Computed values

| formula | space group | measured | functional | V/N [Å³ per atom] |
|---|---|---|---|---|
| RhOs3Si4 | R3 | - | DFT (r2SCAN) | 13 |
| Zr2Nb5Rh6 | R-3m | - | DFT (r2SCAN) | 17 |
| NdRbTe2 | P63/mmc | NdRbTe2 (R-3m): volume = 38.70 Å³/atom (diffraction) | DFT-PBE | 40 |
| BaAg3Ge2 | P6/mmm | - | DFT (r2SCAN) | 23 |
| Pd2MnF6 | Pnnm | - | r²SCAN+U | 14 |
| FeCrO4 (iron(II) chromate) | I-4m2 | - | r²SCAN+U | 23 |
| CoNa6O4 | P63mc | - | DFT (r2SCAN) | 13 |
| BiPt2Ca2 | C2/c | - | DFT (r2SCAN) | 23 |